DFT results

Formula & Symmetry & Case & Method & Volume [Å3/atom] & measured \\
\hline
CdCl4K2 & I4/mmm, #139 & - & vdW-DF2 & 32.4 & - \\
GaN (gallium nitride) & - & - & GFN1-xTB (tight binding) & 13.0 & volume = 11.52 Å³/atom (diffraction) \\
α-MgH2 & P42/mnm & - & LAK & 10.0 & volume = 10.27 Å³/atom (diffraction) \\
CN2VZr2 & I4mm, #107 & - & PET-OMAD-S (machine-learned potential) & 11.1 & - \\
N2SZr2 & P-3m1, #164 & - & PET-MAD-S 1.6 (machine-learned potential) & 14.6 & volume = 14.43 Å³/atom (diffraction) \\
B11 CuTi & - & - & rev-vdW-DF2 & 14.3 & volume = 14.22 Å³/atom (diffraction) \\
Cu3Pt & Pmmm, #47 & - & r²SCAN & 12.5 & - \\
CdTe (cadmium telluride) & - & - & MACE-MPA-0 (machine-learned potential) & 36.8 & volume = 34.01 Å³/atom (diffraction) \\
AlAs (aluminum arsenide) & - & -2.25% (001) biaxial strain & MACE-MPA-0 (machine-learned potential) & 23.0 & unstrained AlAs (F-43m): volume = 22.67 Å³/atom (diffraction) \\
KTaO3 (potassium tantalate) & Pm-3m, #221 & -1.5% [001] uniaxial strain & PET-OMAD-S (machine-learned potential) & 12.5 & unstrained KTaO3 (Pm-3m): volume = 12.69 Å³/atom (298 K, diffraction) \\
zinc-blende InSb & F-43m & - & r²SCAN & 35.2 & volume = 33.98 Å³/atom (diffraction) \\
BAlN2 & Pmc21 & - & GGA-PBEsol & 8.0 & - \\